PBEsol gives MgMn$_2$O$_3$ (space group C2/m) a highest zone-centre vibration of the computed cell of 478.0 cm⁻¹ and a largest spin moment on one atom of 4.131 μB.

HSE06 gives TaRuAgCu (space group Pmmm) a volume of 14.9 Å³ per atom.

LDA gives Sn$_2$PbSi (space group I$\bar{4}$2d) a bulk modulus of 51 GPa.

SCAN predicts that δ′-NbN (+0.5% biaxial strain in the (11-20) plane) has a volume of 10.7 Å³ per atom. When unstrained NbN (P63/mmc) is measured, the volume is 10.55 Å³/atom (diffraction).

r²SCAN gives Y$_2$PtO$_2$ (space group I4/mmm) (remark: doubtful) a density of states within about 0.2 eV of the Fermi level of 0.004 states/eV per atom.

HISS predicts that TaNbRh$_4$Al$_6$ (space group I4/mmm) has a computed band gap of 0.00 eV.

TPSSh gives KAlS$_2$ (space group C2/c) a computed band gap of 4.52 eV.

r²SCAN+rVV10+SOC gives La$_2$Cu$_2$Sn (space group Immm) a volume of 23.4 Å³ per atom.

LDA gives Mg$_2$Hg$_2$SSe$_3$ (space group P3m1) (remark: doubtful: the gap is so narrow that the bands may be crossed or inverted) a computed band gap of 0.06 eV.

HSE06 predicts that PbSe (space group P4/nmm) has a computed smallest direct gap of 1.122 eV. As measured, PbSe (rocksalt, Fm-3m) has a smallest direct gap of 0.29 eV (300 K).

r²SCAN predicts that ZnIn$_4$As$_4$Se (space group R3m) has a lowest optical phonon at the zone centre (negative if imaginary) of 31.64 cm⁻¹, a mean lattice thermal conductivity at 300 K of 8.698 W/(m K), a lattice thermal conductivity across the c axis at 300 K of 8.995 W/(m K) and a mean lattice thermal conductivity at 300 K with a single isotope of each element of 8.742 W/(m K).

r²SCAN predicts that Mg$_2$BN$_2$Br (space group C2/c) has a lattice constant a of 9.143 Å, a lattice constant b of 6.618 Å, a lattice constant c of 6.490 Å, a density of 3.000 g/cm³, a mean distance to the nearest neighbour of 1.810 Å and a β of the conventional cell of 109.4 °. In the lab, Mg2BN2Br (C2/c) shows a = 9.151, b = 6.621, c = 6.476 Å (powder diffraction, on the paper's own axes). In the lab, Mg2BN2Br (monoclinic) shows a density of 3.004 g/cm³ (powder, X-ray density).

MACE-MPA-0 (machine-learned potential) gives Mg$_3$Cu$_3$S$_4$Te$_2$ (space group P3m1) a bulk modulus of 44 GPa.

r²SCAN gives Cs$_2$AgCl$_7$ (space group I4/mmm) (+2.4% uniaxial strain along [001]) (remark: without LO-TO splitting) a highest zone-center phonon frequency of 354 cm⁻¹.

r²SCAN gives Rb$_2$InSbTe$_4$ (space group P2/m) (on the lattice of Rb2YSbTe4) (remark: doubtful) a static dielectric constant of 40.4.

PBEsol predicts that Zn$_7$Se$_5$Te$_2$ (space group R3m) has a volume of 23.9 Å³ per atom.